Li2SiS3 (Cmc2_1) was studied in r2SCAN meta-GGA, where its atomic volume equals 19.6 Å^3/atom. When Sr2ZnMoO6 (I4/m) is measured, the volume is 12.46 Å³/atom (diffraction). Within r2SCAN meta-GGA, Sr2ZnMoO6 (P2_1/c) is found to have an atomic volume of 12.4 Å^3/atom.